Compound & Symmetry & System & Theory & Remark & Calculated least direct gap [eV] & expt. \\
\hline
portlandite (calcium hydroxide) & - & - & hybrid DFT (HSE06) & - & 5.89 & - \\
orthorhombic CsGdHgSe$_{3}$ & Cmcm & - & DFT (PBE) & - & 1.26 & band gap = 2.54 eV (orthorhombic, single crystal, (010) face) \\
CsSmGeSe4 & P212121 & on the r2SCAN+rVV10 structure & DD-RSH-CAM & 4f levels left out & 3.26 & band gap = 2.2 eV (orthorhombic) \\
β-germanium disulfide & P2$_{1}$/c & geometry from r2SCAN plus rVV10 nonlocal correlation & r2SCANh & - & 3.40 & - \\
monoclinic zinc phosphorus trisulfide & C2/m & - & PBE0 & - & 4.35 & - \\
triclinic iron pyroborate & P-1 & - & B3LYP & - & 3.59 & band gap = 3.6 eV (absorption edge from diffuse reflectance) \\
tetragonal cadmium telluromolybdate & P-42$_{1}$m & - & HSE06, corrected for spin-orbit coupling & - & 4.63 & band gap = 3.59 eV (tetragonal) \\
orthorhombic zinc germanium nitride & - & - & hybrid DFT (HSE06) & - & 3.28 & band gap = 3.42 eV (powder) \\
Yb$_{2}$CdS$_{4}$ thiospinel & - & - & r2SCAN0 & - & 3.10 & band gap = 2.4 eV (powder, 300 K, optical) \\
monoclinic thallium gallium diselenide & - & geometry from r2SCAN plus rVV10 nonlocal correlation & G0W0@r2SCAN & - & 2.40 & - \\
antifluorite potassium sulfide & - & geometry from r2SCAN plus rVV10 nonlocal correlation & HISS & - & 4.00 & - \\
trigonal CaMg$_{2}$Bi$_{2}$ & P-3m1 & geometry from r2SCAN plus rVV10 nonlocal correlation & B3LYP & - & 1.60 & - \\
orthorhombic silver chromate & Pnma & r2SCAN-optimized structure & evGW0 & - & 2.75 & - \\
FeSi-type RuGe & - & - & hybrid DFT (HSE06) & - & 0.70 & band gap = 0.15 eV (B20 cubic, ceramic, electrical resistivity) \\
rock-salt lithium hydride & - & r2SCAN-optimized structure & DD-RSH-CAM & - & 5.09 & - \\
orthorhombic silicon phosphide & Cmc2$_{1}$ & geometry from r2SCAN plus rVV10 nonlocal correlation & r2SCAN0 & - & 2.80 & band gap = 1.71 eV \\
tetragonal SrCu$_{2}$O$_{2}$ & I4$_{1}$/amd & r2SCAN-optimized structure & DD-RSH-CAM with spin-orbit coupling & - & 4.26 & band gap = 3.3 eV \\
monoclinic Ga$_{4}$SnS$_{7}$ & Pc & r2SCAN-optimized structure & an optimally tuned hybrid with spin-orbit coupling & - & 3.98 & band gap = 3.1 eV (monoclinic) \\
InAlP2 & I-42d & on the r2SCAN structure & evGW0 & - & 2.64 & Al0.5In0.5P (alloy, F-43m): smallest direct gap = 2.69 eV (film, 5 K) \\
gamma-silver iodide & - & - & hybrid DFT (HSE06) & - & 2.51 & band gap = 2.8 eV (zincblende) \\
α-indium(I) chloride & P2$_{1}$3 & - & BLYP & it relaxed far from the starting structure & 2.55 & - \\
tetragonal platinum(II) sulfide & - & - & revPBE+D3 & - & 0.53 & band gap = 0.64 eV (thermal gap) \\
rhombohedral cesium iodate & R3m & r2SCAN-optimized structure & G0W0@r2SCAN & - & 5.52 & band gap = 4.2 eV (powder) \\
cubic perovskite barium zirconate & - & r2SCAN-optimized structure & r2SCAN0 & - & 6.11 & smallest direct gap = 5.3 eV (cubic perovskite, Gamma-Gamma) \\